Calculated properties

La2PbSnO6 (space group R-3)
functional: DFT (LDA)
second-order elastic constant C13: 44.13 GPa
second-order elastic constant C33: 123.0 GPa
second-order elastic constant C44: 32.53 GPa
Poisson's ratio (Voigt–Reuss–Hill average): 0.315
vL (polycrystal): 4.515 km s⁻¹
transverse wave speed cT in a polycrystalline solid: 2.345 km s⁻¹

Al6PAs3Sb2 (space group P3m1)
functional: DFT (PBE)
second-order elastic constant C13: 29.17 GPa
second-order elastic constant C33: 131.4 GPa
second-order elastic constant C44: 28.36 GPa
Poisson's ratio (Voigt–Reuss–Hill average): 0.260
estimated Vickers hardness (empirical correlation): 5.273 GPa
vL (polycrystal): 5.444 km s⁻¹

TaWC (space group P3m1), on the lattice of HfWC
functional: DFT (PBEsol)
second-order elastic constant C13: 119.4 GPa
second-order elastic constant C33: 356.4 GPa
second-order elastic constant C44: 110.2 GPa
Poisson's ratio (Voigt–Reuss–Hill average): 0.235
vL (polycrystal): 5.111 km s⁻¹
transverse wave speed cT in a polycrystalline solid: 3.007 km s⁻¹

CdI2-type platinum diselenide
functional: PBE+D3(BJ)
second-order elastic constant C13: 42.91 GPa
second-order elastic constant C33: 62.34 GPa
second-order elastic constant C44: 45.83 GPa
Poisson's ratio (Voigt–Reuss–Hill average): 0.241
experimental value: PtSe2 (layered, P-3m1): C33 31.8 GPa (film, low-frequency Raman and coherent phonon spectroscopy)

Ga2AlPAs2 (space group P3m1)
functional: DFT (PBEsol)
second-order elastic constant C13: 36.99 GPa
second-order elastic constant C33: 151.2 GPa
second-order elastic constant C44: 39.13 GPa
Poisson's ratio (Voigt–Reuss–Hill average): 0.254
estimated Vickers hardness (empirical correlation): 6.731 GPa
vL (polycrystal): 5.542 km s⁻¹

Zn2TiGeO6 (space group R3)
functional: DFT (PBE)
second-order elastic constant C13: 97.16 GPa
second-order elastic constant C33: 248.3 GPa
second-order elastic constant C44: 70.50 GPa
Poisson's ratio (Voigt–Reuss–Hill average): 0.294
vL (polycrystal): 7.128 km s⁻¹
transverse wave speed cT in a polycrystalline solid: 3.846 km s⁻¹

ZrHfN2 (space group P4/mmm)
functional: DFT (PBEsol)
second-order elastic constant C13: 104.5 GPa
second-order elastic constant C33: 628.5 GPa
second-order elastic constant C44: 123.7 GPa
Poisson's ratio (Voigt–Reuss–Hill average): 0.249
vL (polycrystal): 6.881 km s⁻¹
transverse wave speed cT in a polycrystalline solid: 3.975 km s⁻¹

Cd2Zn2S3Se (space group P3m1)
functional: DFT (PBEsol)
second-order elastic constant C13: 44.27 GPa
second-order elastic constant C33: 117.8 GPa
second-order elastic constant C44: 18.88 GPa
Poisson's ratio (Voigt–Reuss–Hill average): 0.344
vL (polycrystal): 4.424 km s⁻¹
transverse wave speed cT in a polycrystalline solid: 2.156 km s⁻¹